Simulation summary

- MoAgO<sub>3</sub> (No. 221), with the lattice vectors of AgNbO<sub>3</sub>: DFT (r2SCAN) (remark: doubtful) electronic DOS in a window of about ±0.2 eV centered on the Fermi energy 0.248 states/eV per atom, spin polarization near E<sub>F</sub> 10.61 %
- TaNbN2 (Imm2): DFT-LDA electron effective mass 0.46 m₀
- Ga<sub>2</sub>InAs<sub>2</sub>Sb (No. 44): DFT (PBEsol) ΔE<sub>f</sub> -0.18 eV atom⁻¹
- ordered CoNiGe<sub>0.5</sub>Si<sub>1.5</sub> (No. 6), ε<sub>biax</sub> = +3% in the (001) plane, all other strains zero: DFT (PBE) electronic DOS in a window of about ±0.2 eV centered on the Fermi energy 0.406 states/eV per atom, strain energy 25.67 meV/atom, average in-plane normal stress (+ tensile, − compressive) 10.35 GPa
- BaSrTi2O6 (Cm), -1% biaxial strain in the (001) plane: MACE-MPA-0+D3(BJ) (machine-learned potential) mean atomic volume 12.5 A^3/atom
- NbO<sub>2</sub> (niobium dioxide) (No. 141), under 6 GPa pressure: DFT (PBEsol) electronic DOS in a window of about ±0.2 eV centered on the Fermi energy 0.229 states/eV per atom, H − H<sub>fluorite</sub> -130.8 meV/atom
- NaSbBr4, sheet: hybrid DFT (HSE06) calculated VBM–CBM gap 2.71 eV
- WC-type NbN (P-6m2): MACE-MPA-0 (machine-learned potential) Debye characteristic temperature from elastic data 701.2 K [measured: NbN (phase not stated): Debye temperature 309 K]
- ordered ZnSi<sub>0.25</sub>Ge<sub>0.75</sub>N<sub>2</sub> (No. 1), uniaxial strain ε = -1.2% along [010]: DFT (r2SCAN) lattice parameter along the a axis 5.425 Å, b lattice parameter 5.368 Å, cell length c 6.364 Å, mass per unit volume 5.553 g/cm^3, average nearest-neighbor distance ⟨d<sub>NN</sub>⟩ 1.852 Å, distance from silicon to the closest atom in its first coordination shell 1.744 Å
- FeCaF<sub>4</sub> (No. 140): DFT (PBE) net magnetization 0.67 Bohr magnetons per atom
- SnInCu<sub>6</sub> (No. 123): DFT (PBE) electronic DOS in a window of about ±0.2 eV centered on the Fermi energy 0.305 states/eV per atom
- ordered Al<sub>0.5</sub>In<sub>1.5</sub>O<sub>3</sub> (No. 146): DFT (PBEsol) calculated VBM–CBM gap 1.71 eV
- Ni<sub>2</sub>RuIrSi<sub>4</sub> (No. 6): DFT (r2SCAN) (remark: doubtful: it includes the strain energy of another functional's geometry) ΔE<sub>f</sub> -0.56 eV atom⁻¹
- NbBa<sub>2</sub>ScO<sub>6</sub> (No. 123): DFT (PBE) calculated lowest direct bandgap 0.749 eV
- ZrO2 (P42/nmc), -3.6% biaxial strain in the (110) plane: BLYP calculated lowest direct bandgap 3.870 eV [measured: ZrO2 (tetragonal, P42/nmc): smallest direct gap 5.87 eV (film, nanostructure, 5 nm layers in Al2O3 nanolaminate, Al2O3 absorption subtracted, optical transmission and reflection)]
- LiC (No. 71), ε<sub>biax</sub> = +1% in the (010) plane: GLLB-SC (remark: doubtful: the differences between the cells may be largely numerical noise or rounding) electron effective mass 0.76 m₀
- TiRuO<sub>4</sub> (No. 65): optB88-vdW calculated VBM–CBM gap 0.00 eV
- YScFe4 (F-43m), -1% biaxial strain in the (001) plane: DFT (PBEsol) mean atomic volume 14.1 A^3/atom
- AlMo (No. 65), uniaxial strain ε = +3% along [100]: PET-OMat-S (machine-learned potential) (remark: without LO-TO splitting) maximum zone-center phonon frequency (no LO-TO splitting) 351 1/cm
- Sn<sub>2</sub>N<sub>2</sub>S (No. 194): DFT (PBEsol) (remark: doubtful: the cell is unstable against strain in DFT) elastic tensor component C<sub>11</sub> 157.7 GPa, elastic tensor component C<sub>12</sub> 166.9 GPa, elastic tensor component C<sub>13</sub> 92.07 GPa, elastic tensor component C<sub>33</sub> 206.4 GPa, elastic tensor component C<sub>44</sub> -35.54 GPa
- ordered Ba<sub>2</sub>Hf<sub>1.5</sub>Zr<sub>0.5</sub>O<sub>5</sub>S (No. 99), ε<sub>biax</sub> = -1% in the (001) plane: DFT (PBE) orientationally averaged effective hole mass (harmonic average) 0.696 m₀, average in-plane normal stress (+ tensile, − compressive) -3.290 GPa
- PbSiC<sub>2</sub> (No. 156): DFT (PBEsol) (remark: doubtful: it includes the strain energy of another functional's geometry) ΔE<sub>f</sub> 0.86 eV atom⁻¹
- InP (indium(III) phosphide): AM05 Voigt–Reuss–Hill shear modulus 33.31 GPa, isotropic Young's modulus in the Voigt–Reuss–Hill (VRH) scheme 85.27 GPa, elastic tensor component C<sub>11</sub> 93.53 GPa, elastic tensor component C<sub>12</sub> 50.02 GPa, elastic tensor component C<sub>44</sub> 44.33 GPa [measured: shear modulus 34.3 GPa (isotropic average of measured elastic constants), Young's modulus 93.8 GPa (zincblende, isotropic polycrystal average), C11 102.2 GPa (zinc-blende, single crystal, 298 K, average of three measurements, ultrasound velocity), C12 56.1 GPa, C44 46 GPa (single crystal, 298 K)]
- NaBaCeBiO6 (F-43m): DFT-LDA (remark: doubtful: it includes the strain energy of another functional's geometry) ΔE<sub>f</sub> -2.48 eV atom⁻¹